{"compound": "Pb2ZnO2BrCl", "space_group": "Cm", "method": "vdW-DF3-opt2", "harmonic mean of the directional hole effective masses [m₀]": 0.958, "highest phonon frequency at q = 0 for the cell used in the calculation [1/cm]": 571.4, "formation energy referenced to the C2/m phases of Pb2ZnO2Br2 and Pb2ZnO2Cl2 [meV per atom]": 2.280}
{"compound": "PbCd4Se5", "space_group": "Imm2", "method": "PBEsol+D3(BJ)", "mean atomic volume [A^3/atom]": 29.8}
{"compound": "GeP2", "space_group": "Pa-3", "system": "at 16 GPa", "method": "HSE06", "density of states within about 0.4 eV of the Fermi energy [states/eV per atom]": 0.131}
{"compound": "Sn3SSe5", "space_group": "R3", "method": "r2SCAN+D3(BJ)", "effective mass of electrons [m₀]": 0.34}
{"compound": "LiAgPb2I6", "space_group": "R3", "system": "at 6 GPa", "method": "PBEsol", "mean atomic volume [A^3/atom]": 30.2}
{"compound": "V6B3C", "space_group": "Amm2, No. 38", "method": "PBEsol", "density of states within about 0.2 eV of the Fermi energy [states/eV per atom]": 0.317, "isotropic shear modulus μ (Hill approximation) [GPa]": 220.4, "VRH Young's modulus [GPa]": 526.5, "isotropic Poisson ratio (VRH)": 0.195, "polycrystalline longitudinal elastic wave velocity v_l [km/s]": 9.695, "polycrystalline transverse sound velocity [km/s]": 5.971}
{"compound": "Fr6Te2SeS", "space_group": "P3, No. 143", "method": "r2SCAN+SOC", "mean atomic volume [A^3/atom]": 50.2}
{"compound": "KLiCu2Br4", "space_group": "I222, No. 23", "system": "+1% uniaxial deformation along [010], cell otherwise fixed", "method": "HSE06", "lowest Γ-point phonon frequency excluding acoustic modes (imaginary reported as negative) [1/cm]": 31.77}
{"compound": "SnPtS2Te2", "space_group": "P2/m", "system": "-2.4% uniaxial strain along [100]", "method": "rVV10", "remark": "doubtful: it relaxed to a cell whose proportions differ from the given one's by over 8%", "mean atomic volume [A^3/atom]": 25.7}
{"compound": "manganese(II) oxide", "space_group": "R3m, No. 160", "system": "in the CoO lattice", "measured": "unstrained MnO (Fm-3m): ordered moment 4.58 μB (for Mn)", "method": "PBEsol", "density of states within about 0.4 eV of the Fermi energy [states/eV per atom]": 0.312, "highest phonon frequency at q = 0 for the cell used in the calculation [1/cm]": 567.4, "max. atomic spin moment m_s [μB]": 3.350}
{"compound": "Mn3Ir", "space_group": "Pm-3m, No. 221", "method": "optB88-vdW", "remark": "doubtful", "magnetization M [μB per atom]": 0.17}
{"compound": "NdTeF", "space_group": "Cmme, No. 67", "method": "PBEsol+U", "max. atomic spin moment m_s [μB]": 2.937}
{"compound": "ScTiFe2Re2", "space_group": "Imm2, No. 44", "method": "LDA", "density of states within about 0.4 eV of the Fermi energy [states/eV per atom]": 1.107, "spin polarization near the Fermi level [%]": -2.04, "max. atomic spin moment m_s [μB]": 1.427}
{"compound": "MgAg2SiSe4", "space_group": "I-4, No. 82", "system": "in the MgAg2SiS4 lattice", "method": "HSE06", "calculated smallest valence-to-conduction band gap at the same k-point [eV]": 2.733}
{"compound": "FeAs2", "space_group": "Pnnm", "measured": "Debye temperature 510 K (single crystal, calorimetric, specific heat)", "method": "PBEsol", "Debye temperature from elastic constants [K]": 534.6}
{"compound": "CaNiPdSi2", "space_group": "I-4m2, No. 119", "method": "PET-OMat-S (machine-learned potential)", "elastic constant C44 [GPa]": 50.60, "isotropic Poisson ratio (VRH)": 0.315, "polycrystalline longitudinal elastic wave velocity v_l [km/s]": 5.565, "polycrystalline transverse sound velocity [km/s]": 2.895, "Debye temperature from elastic constants [K]": 378.3}